Simulation summary

## SrBaF₂Cl₂(110) slab (Imma), d_slab = 8.6 Å
DFT-PBE results
electron affinity: 1.4 eV

## Si(111) slab, 15.7 Å slab, dangling bonds saturated with H
HSEsol results
electron affinity: 3.7 eV

## zinc-blende SnGe(110) slab, 8.6 Å slab, dangling bonds saturated with H
DFT-r2SCAN results
electron affinity: 3.6 eV

## Ga3P2As (I-4m2), (100) surface, 5.8 Å film
DFT-PBE results
electron affinity: 4.9 eV

## Be₂HgCdS₄(112̄0) slab (P3m1), d_slab = 9.3 Å
PBE0@PBE results
electron affinity: 3.3 eV

## In₂O₃(100) slab (C2/m), d_slab = 11.6 Å
r²SCAN+D3(BJ) results
electron affinity: 5.3 eV
observed: In2O3 (Ia-3): electron affinity 4.5 eV

## β-InSe (P6₃/mmc), freestanding sheet, layer count 3
HSE06@PBE results
electron affinity: 4.5 eV
observed: InSe (layered, R3m): electron affinity 4.45 eV (few layers)

## BiSb₃Te₆, neutral vacant Te site (site 6 of 6) in a sheet, supercell of 20 atoms
SCAN results
remark: doubtful
electron affinity: 4.4 eV

## kawazulite (Bi₂SeTe₂), freestanding sheet, layer count 3
r²SCAN+D3(BJ) results
electron affinity: 4.6 eV

## cubic CdSe(110) slab (F4̄3m), d_slab = 10.9 Å
DFT (LDA) results
electron affinity: 4.5 eV
observed: CdSe (hexagonal, P63mc): electron affinity 4.95 eV

## GaLiSe₂(110) slab (I4̄2d), d_slab = 10.4 Å
MS2 results
electron affinity: 3.4 eV

## α-PbO2-type SnO₂(100) slab, d_slab = 9.5 Å
HSE06@PBE results
electron affinity: 6.5 eV
observed: SnO2 (P42/mnm): electron affinity 4.45 eV